Simulation summary

At the DFT-r2SCAN level, Hg4SrBi2 (R-3m) shows a volume per atom of 30 Å3/atom.

According to DFT-HSE06, AgGaSe2 (silver gallium selenide) (#115) has a volume per atom of 25 Å3/atom. In the lab, AgGaSe2 (I-42d) shows a volume of 24.42 Å³/atom (diffraction).

At the DFT-PBEsol level, BaPtGaSn2 (#107) shows a volume per atom of 25 Å3/atom.

According to DFT-HSE06, PdCuTe4 (P2/m) has a volume per atom of 25 Å3/atom.

According to DFT-r2SCAN, CuAl4 (#12) has a volume per atom of 15 Å3/atom.

At the PET-OMat-S (machine-learned potential) level, HfTiWAl2Ga (Cm) (1 + 1 superlattice) shows a volume per atom of 17 Å3/atom.

According to PET-OMat-S (machine-learned potential), B2 HfRu (#221) has a volume per atom of 17 Å3/atom. In the lab, HfRu (Pm-3m) shows a volume of 16.90 Å³/atom (diffraction).

At the DFT-PBEsol level, ordered Mg0.5Cd0.5Te (#187) ((2+2) SL) shows a volume per atom of 27 Å3/atom.

At the EAM (force field) level, TiCoPtAl (#51) shows a volume per atom of 15 Å3/atom.

At the DFT-r2SCAN level, LiPdAu (#74) ((1+1) SL) shows a volume per atom of 18 Å3/atom.

According to DFT-r2SCAN, LiMgIr4Sn4 (#11) ((2+2) SL) has a volume per atom of 19 Å3/atom.

According to DFT-PBEsol, Nb3Tl (#223) has a volume per atom of 18 Å3/atom. Experimentally, it has a volume of 18.58 Å³/atom (diffraction).

According to SevenNet-l3i5 (machine-learned potential), Mg4Y6AlZn (#13) ((2+2) SL) has a volume per atom of 26 Å3/atom.

At the r²SCAN+rVV10 level, FeIr2Co (#123) (remark: doubtful) shows a volume per atom of 13 Å3/atom.

At the DFT-r2SCAN level, NbMoCN (#187) ((4+4) SL) shows a volume per atom of 11 Å3/atom.

At the BEEF-vdW level, pyrite-type ruthenium ditelluride shows a volume per atom of 23 Å3/atom. Experimentally, it has a volume of 21.75 Å³/atom (diffraction).